When Be<sub>3</sub>Fe in I4/mmm is calculated with r²SCAN, the maximum local magnetic moment is 1.63 μ_B, the magnetization is 0.00 T, the absolute value of the spin polarization at E<sub>F</sub> is 0.0 % and the energy by which FM order is favored over the best competing order is -61 meV per magnetic atom.

We ran r²SCAN on hexagonal InSc<sub>3</sub> and found that its maximum local magnetic moment is 0.46 μ_B, its magnetization is 0.24 T, its absolute value of the spin polarization at E<sub>F</sub> is 80 % and its energy by which FM order is favored over the best competing order is 18 meV per magnetic atom. Experiment gives InSc3 (P63/mmc) an ordered moment of 0.045 μB (for Sc, zero-field magnetization extrapolated to T = 0) and a saturation moment per atom of 0.0413 μB.

When AlPtIrMn<sub>2</sub> in Cmmm is calculated with r²SCAN, the maximum local magnetic moment is 4.02 μ_B, the magnetization is 0.00 T, the absolute value of the spin polarization at E<sub>F</sub> is 0.0 % and the energy by which FM order is favored over the best competing order is -242 meV per magnetic atom.

We ran r²SCAN+rVV10 on FeNaSb in P4/nmm and found that its maximum local magnetic moment is 3.06 μ_B, its magnetization is 0.00 T and its energy by which FM order is favored over the best competing order is -227 meV per magnetic atom.